1. Na2O in Pn-3m, cubic: DFT (PBE) (remark: without LO-TO splitting) top zone-centre optical mode 418 cm^-1
2. rhombohedral InSe: PET-OMat-S+D3(BJ) (machine-learned potential) (remark: without LO-TO splitting) top zone-centre optical mode 221 cm^-1; vs observed: highest zone-centre phonon = 227 cm⁻¹ (gamma (layered), Raman)
3. GeSiO4 in Cmmm, +2% uniaxial strain along [100], other dimensions held: DFT (PBEsol) (remark: without LO-TO splitting) top zone-centre optical mode 852 cm^-1
4. CsLiMoO4 in F-43m: DFT (PBEsol) (remark: without LO-TO splitting) top zone-centre optical mode 943 cm^-1; vs observed: highest zone-centre phonon = 925 cm⁻¹ (single crystal, stimulated Raman scattering)
5. Co2NiSn6 in P-3m1: SevenNet-0 (machine-learned potential) (remark: without LO-TO splitting) top zone-centre optical mode 160 cm^-1
6. WMo in Cmmm, orthorhombic, +1.6% isotropic strain within the (100) plane: DFT (PBEsol) (remark: without LO-TO splitting) top zone-centre optical mode 233 cm^-1
7. TiNbRu2 in P4/mmm, tetragonal, -2.25% axial strain in the [110] direction: DFT (PBEsol) (remark: without LO-TO splitting) top zone-centre optical mode 300 cm^-1
8. AuAgHg2 in Fm-3m, on the lattice of AuAgGa2: DFT (PBE) (remark: without LO-TO splitting) top zone-centre optical mode 131 cm^-1
9. Pt3TeO6 in R3: PET-OMat-S (machine-learned potential) (remark: without LO-TO splitting) top zone-centre optical mode 542 cm^-1
10. NiAs-type MgTe in P63/mmc, -2% biaxial strain in the (10-10) plane: DFT (PBEsol) (remark: without LO-TO splitting) top zone-centre optical mode 318 cm^-1
11. BaSrHf2O6 in Imm2: r2SCAN meta-GGA (remark: without LO-TO splitting) top zone-centre optical mode 817 cm^-1
12. MgZnO2 in R3m, +3% biaxial strain in the (0001) plane, other dimensions held: DFT (PBE) (remark: without LO-TO splitting) top zone-centre optical mode 496 cm^-1
13. PdTe2 in P-3m1, trigonal, +1.2% isotropic strain within the (0001) plane: CHGNet 0.3.0 (machine-learned potential) (remark: without LO-TO splitting) top zone-centre optical mode 153 cm^-1
14. W2Mo2S7Se in Pm, monoclinic: PET-OMAD-S+D3(BJ) (machine-learned potential) (remark: without LO-TO splitting) top zone-centre optical mode 454 cm^-1
15. AlN in P63/mmc: DFT (PBE) (remark: without LO-TO splitting) top zone-centre optical mode 775 cm^-1; vs observed: AlN (F-43m): highest zone-centre phonon = 646 cm⁻¹ (film, infrared spectroscopic ellipsometry)
16. Hg2SSe in R-3m, rhombohedral: PET-MAD-S 1.6 (machine-learned potential) (remark: without LO-TO splitting) top zone-centre optical mode 196 cm^-1